DFT results

BaMgAg in I4/mmm, (100) surface, 4.7 Å film by r²SCAN => calculated band gap 0.00 eV
tetragonal FrNa2SbS4 in I-42m, neutral missing antimony atom, 32-atom supercell, referenced to the pure elements by N12 (remark: doubtful: it includes the strain energy of another functional's geometry) => defect formation energy 4.21 eV
trigonal PdPt2NiGe2 in P3m1, gold substitutional on platinum (next to 4 Ge, 3 Pd and 3 Pt), substituted fraction x = 1/12 by r²SCAN => density of states within about 0.4 eV of the Fermi level 0.330 states/eV per atom
Mg2AuAg, (110) film, approx. thickness 9 Å, Cd instead of the outermost Ag by HSE06 (remark: doubtful: the k-mesh, or the interpolation on it, may be too coarse) => work function 4.14 eV
Ti5Ru4Al in P4/mmm, (101) surface, 12.0 Å film by HSE06 => work function 3.65 eV
La2MnPd3Sb4 in C222, As substituting for Sb (site 2 of 3), 1 in 12 by r²SCAN (remark: not the ground state) => density of states within about 0.4 eV of the Fermi level 0.369 states/eV per atom, spin polarisation near the Fermi level -3.39 %, net spin moment of the cell 13.12 μB, largest spin moment on one atom 4.186 μB
2H-GaP, scandium substitutional on gallium, substituted fraction x = 1/18 by MVS => calculated widest gap near the Fermi level 2.041 eV, calculated gap between filled and empty levels 2.041 eV; vs expt.: GaP (P63mc): band gap = 2.19 eV (nanostructure, film, 10 K, photoluminescence excitation)
tetragonal MgMnSn in P4/nmm, arsenic substitutional on tin, substituted fraction x = 1/8 by PBEsol+DMFT => largest lasting moment of a d shell in the paramagnet 3.459 μB, largest instantaneous moment of a d shell 3.608 μB
tetragonal WRuNi2 in I-4m2, iron substitutional on ruthenium, substituted fraction x = 1/8 by SevenNet-0 (machine-learned potential) => substitution energy 0.04 eV
monoclinic HgC4N2H4Br2 in C2/m, neutral missing bromine atom, 26-atom supercell, referenced to the pure elements by vdW-DF-cx (remark: doubtful: it includes the strain energy of another functional's geometry) => defect formation energy 2.29 eV
orthorhombic BaBi2O6 in Fddd, (010) surface plane, 6.1 Å thick film by PBEsol => surface energy 0.74 J/m2
orthorhombic Cd5S3Se2 in Imm2, (100) surface plane, 8.4 Å thick film by PBEsol+D3(BJ) => electron affinity 4.35 eV
rhombohedral Pd8AuSn6 in R-3, neutral missing palladium atom (8-fold site), calculated in a cell of 30 atoms by r2SCAN+SOC => density of states within about 0.4 eV of the Fermi level 0.387 states/eV per atom
CrMnSe4 in P2/m, sheet, 1 layer by HISS => work function 6.39 eV
ZrReS4, neutral missing rhenium atom in a sheet, calculated in a cell of 36 atoms by r²SCAN => calculated gap between filled and empty levels 0.000 eV
monoclinic Na5H4F in C2/m, (100) surface plane, 9.7 Å thick film by optB88-vdW => electron affinity 1.95 eV
tetragonal Hf2Ga2Al in P4/mbm, neutral missing aluminum atom, calculated in a cell of 40 atoms by r2SCAN+D3(BJ)+SOC => density of states within about 0.4 eV of the Fermi level 0.398 states/eV per atom
monoclinic Ti2Cu3Ga in P2/m by r²SCAN => net moment 0.42 μB/atom
orthorhombic Cu3PS2Se2 in Pmn2_1, bromine substitutional on selenium (site 1 of 2), substituted fraction x = 1/8 by PBEsol => calculated widest gap near the Fermi level 0.483 eV, calculated gap between filled and empty levels 0.000 eV
orthorhombic Ba4GaO in Pmn2_1, neutral missing oxygen atom, calculated in a cell of 24 atoms by PBEsol => density of states within about 0.4 eV of the Fermi level 0.982 states/eV per atom
cubic ScFeIrRh in F-43m by PET-OMat-S (machine-learned potential) => lowest optical phonon at the zone centre (negative if imaginary) 141.2 cm⁻¹
scheelite-type CaMoO4 in I41/a, Ir substituting for Ca, 1 in 8 by TASK => net spin moment of the cell 3.017 μB, largest spin moment on one atom 2.569 μB
rhombohedral Ta2Cr2O11 in R-3m by HSE06+D3 => volume 14.6 Å³/atom
ScInS2, (11-20) film, ~7 Å thick, indexed on the ordered crystal's axes, outermost S replaced by Te by HSE06 => ionization energy 4.97 eV
orthorhombic Ba2SnBi2 in Immm, (001) surface plane, 10.2 Å thick film by PBEsol => surface energy 0.68 J/m2
rhombohedral AuBi2Te in R-3m by SOGGA (remark: doubtful: it relaxed to a cell whose proportions differ from the given one's by over 8%) => volume 27.7 Å³/atom
orthorhombic La5SnGe2 in Fmmm, neutral missing tin atom, 32-atom supercell, referenced to the pure elements by r2SCAN+SOC => defect formation energy 3.54 eV
tetragonal Nb5S2 in I4/mmm, neutral interstitial oxygen, 35-atom simulation cell, Nb-rich chemical potentials by r²SCAN => defect formation energy -3.09 eV
trigonal Rh2Al3 in P-3m1, (10-10) surface plane, 10.8 Å thick film by LDA => work function 4.67 eV
YNi3AlTl in Imma by PET-OMat-S (machine-learned potential) => shear modulus (Hill average) 52.56 GPa, Young's modulus (Hill average) 136.5 GPa, highest zone-centre vibration of the computed cell 381.1 cm⁻¹, energy of mixing from YNi3Al2 and YNi3Tl2 in the Cmmm structure 3.891 meV/atom, Poisson's ratio (Hill average) 0.299, longitudinal speed of sound in a polycrystal 4.681 km/s
Sc8C3O in R-3m, W substituting for Sc (next to 3 C), 1 in 16 by r²SCAN => lattice constant a 6.537 Å, lattice constant c 16.00 Å, mean distance from the doped site to its 3 nearest neighbours 2.054 Å, change in volume per atom -3.084 %
monoclinic ZrPtSe4 in C2/m, sheet, 2-layer by HSEsol => electron affinity 4.62 eV